We ran PBE+U on NaVSi2O6 pyroxene and found that its K_0 is 113 GPa. Experimentally, it has a bulk modulus of 114.7 GPa (single crystal, single-crystal XRD in diamond-anvil cell to 11 GPa). When antiferroelectric orthorhombic lead hafnate is calculated with PBEsol, Reuss's bound at 300 K, on the crystal relaxed again in that, the K_0 is 129 GPa. When it is measured, the bulk modulus is 142 GPa (orthorhombic perovskite). When ceria (CeO2) (space group #225) is calculated with RPBE, the K_0 is 160 GPa. In the lab, it shows a bulk modulus of 230 GPa (cerianite, powder, isothermal, K' assumed 4, diamond anvil cell XRD). When Fe2P (space group P-62m) is calculated with PBE+U, the K_0 is 80 GPa. In the lab, Fe2P (P-62m) shows a bulk modulus of 165 GPa (powder). We ran HSE06+D3 on thenardite-type cadmium orthosilicate and found that its K_0 is 133 GPa. Measurements on it find a bulk modulus of 119.5 GPa (by diffraction, on a single crystal). When Bi2MnTe4 (space group R-3m) is calculated with PBE, Reuss's bound, as under hydrostatic pressure, the K_0 is 10 GPa. We ran PBE+U, Reuss's bound, as under hydrostatic pressure on zircon-type bismuth vanadate and found that its K_0 is 103 GPa. When BiVO4 (C2/c) is measured, the bulk modulus is 150 GPa. When filled skutterudite CeFe4P12 (space group Im-3) is calculated with PBE+U, the K_0 is 154 GPa. Measurements on CeFe4P12 (Im-3) find a bulk modulus of 162 GPa (filled skutterudite, high-pressure X-ray diffraction). We ran PET-MAD, Reuss's bound at 300 K, on a structure that the potential relaxed and DFT didn't on NaCl-type sodium iodide and found that its K_0 is 16 GPa. In experiments on NaI (Fm-3m), the bulk modulus is 15.1 GPa (rocksalt, 293 K). We ran hybrid DFT (HSE06) on CuCrO2 (space group R-3m) and found that its K_0 is 172 GPa. When it is measured, the bulk modulus is 156.7 GPa (powder, high-pressure X-ray diffraction). When MgO (space group Fm-3m) is calculated with BEEF-vdW, the K_0 is 148 GPa. Experiment gives it a bulk modulus of 162.2 GPa (periclase, adiabatic, ultrasonic). We ran revPBE+D3 on Ca2CuO3 (space group Immm) and found that its K_0 is 116 GPa.